Simulation summary

Within HSE06 hybrid DFT, KSrAs (P-6m2, no. 187) is found to have a calculated band gap of 0.19 eV.
LaSe2 (P21/c) was studied in r2SCAN+rVV10, where its calculated band gap equals 0.44 eV. In experiments on LaSe2 (P21/c), the band gap is 1.06 eV (film, optical transmission).
Li2CuNbS4 (P31, no. 144) was studied in r2SCAN meta-GGA, where its calculated band gap equals 2.19 eV.
TaNbN2Cl2 (Pmm2) was studied in r2SCAN meta-GGA, where its calculated band gap equals 0.00 eV.
Pb3SnSe3I2 (R3m, no. 160) was studied in HSE06 hybrid DFT, where its calculated band gap equals 1.08 eV.
Within r2SCAN meta-GGA, FrNa2 (Imma, no. 74) is found to have a calculated band gap of 0.00 eV.
RbTaOCl4 (P4, no. 75) was studied in r2SCANh, where its calculated band gap equals 4.18 eV.
Sr2SiAs2F2 (P-4m2) was studied in HSE06 hybrid DFT, where its calculated band gap equals 0.67 eV.
rock salt thorium monoselenide was studied in r2SCAN meta-GGA, where its calculated band gap equals 0.00 eV. Measurements on it find a band gap of 0 eV (a metal, no gap).
Within HSE06 hybrid DFT, BiOF (P213) is found to have a calculated band gap of 4.42 eV. As measured, BiOF (P4/nmm) has a band gap of 3.4 eV.
potassium difluoroiodate (Pca21, no. 29) was studied in HSE06 hybrid DFT, where its calculated band gap equals 5.71 eV.
TlY(TeO3)2 (P21/c, no. 14) was studied in r2SCAN meta-GGA, where its calculated band gap equals 3.32 eV.
Within HSE06 hybrid DFT, Pb4MgIn2O8 (P-1, no. 2) is found to have a calculated band gap of 2.65 eV.
Within HSE06 hybrid DFT, 1T-zirconium diselenide is found to have a calculated band gap of 1.05 eV. In the lab, it shows a band gap of 1.12 eV (single crystal, optical absorption).
TlSn2F7 (P312, no. 149) was studied in HSE06 hybrid DFT, where its calculated band gap equals 3.52 eV.
Within HSE06 hybrid DFT, B1 sodium hydride is found to have a calculated band gap of 4.85 eV.
aluminum thiophosphate (P222, no. 16) was studied in HSE06 hybrid DFT, where its calculated band gap equals 3.69 eV.
Within r2SCAN meta-GGA, Nb3Mo2 (I4/mmm, no. 139) is found to have a calculated band gap of 0.00 eV.
Within r2SCAN meta-GGA, SrInGa2Pb (I-4m2, no. 119) is found to have a calculated band gap of 0.00 eV.
Th2O3Te (P4/nmm) was studied in r2SCAN meta-GGA, where its calculated band gap equals 1.40 eV.
Ta2Ir3ZnSb3 (Imm2) was studied in HSE06 hybrid DFT, where its calculated band gap equals 0.68 eV.
Within r2SCAN meta-GGA, LaRh6Si4 (P-6m2) is found to have a calculated band gap of 0.00 eV.
LiCu3HfTe4 (P-43m) was studied in r2SCAN+rVV10, where its calculated band gap equals 1.70 eV.
strontium tetraborate (Pmn21, no. 31) was studied in HSE06 hybrid DFT, where its calculated band gap equals 9.22 eV. As measured, it has an optical gap of 10.33 eV (orthorhombic Pmn21, optical absorption edge).
Bi2MgTe3I2 (P-3m1, no. 164) was studied in HSE06 hybrid DFT, where its calculated band gap equals 1.53 eV.
Within r2SCAN meta-GGA, lithium hexafluorotantalate (R-3, no. 148) is found to have a calculated band gap of 7.09 eV.
Within HSE06 hybrid DFT, LiB3 (I-4m2, no. 119) is found to have a calculated band gap of 1.35 eV.
1T-tin disulfide was studied in HSE06 hybrid DFT, where its calculated band gap equals 2.32 eV. Experimentally, SnS2 (P-3m1) has a band gap of 2.1 eV (n-type).
LiYIn2 (Fm-3m) was studied in r2SCAN meta-GGA, where its calculated band gap equals 0.00 eV.
SrP2 (P21/c, no. 14) was studied in r2SCAN meta-GGA, where its calculated band gap equals 1.05 eV. Experiment gives it a band gap of 1.3 eV (UV-vis spectroscopy).
TiMoB2O8 (I-4m2, no. 119) was studied in HSE06 hybrid DFT, where its calculated band gap equals 2.87 eV.
Within HSE06 hybrid DFT, tristrontium tungstate (P21/c, no. 14) is found to have a calculated band gap of 4.55 eV.